Simulation summary

SnTe (space group Pnma, #62), selenium replacing tellurium, 25% Se substitution by TASK → theoretical width of the largest electronic gap close to E_F 0.928 eV, theoretical gap between the highest occupied and lowest unoccupied levels 0.928 eV [measured: undoped SnTe (rock salt, Fm-3m): band gap = 0.18 eV]
Ca2LaNbO6 (space group Pc, #7) by HSE → theoretical width of the largest electronic gap close to E_F 5.176 eV, theoretical gap between the highest occupied and lowest unoccupied levels 5.176 eV
β-GaS, ruthenium replacing gallium, 1/16 substitution by HSE06+D3(BJ) → theoretical width of the largest electronic gap close to E_F 0.453 eV, theoretical gap between the highest occupied and lowest unoccupied levels 0.000 eV [measured: undoped GaS (P63/mmc): band gap = 2.5 eV]
BeHg3Te4 (space group Amm2), Ag substituting for Hg (site 2 of 2), 1 in 12 by HSE → theoretical width of the largest electronic gap close to E_F 0.613 eV, theoretical gap between the highest occupied and lowest unoccupied levels 0.000 eV